HSE06 gives orthorhombic Mg2PN3 in No. 36 a theoretical bandgap of 5.06 eV. Experimentally, Mg2PN3 (Cmc21) has a band gap of 5.3 eV (powder, N K-edge X-ray emission and absorption spectroscopy).

HSE06 predicts that orthorhombic CaSrSi in No. 62 has a theoretical bandgap of 0.83 eV.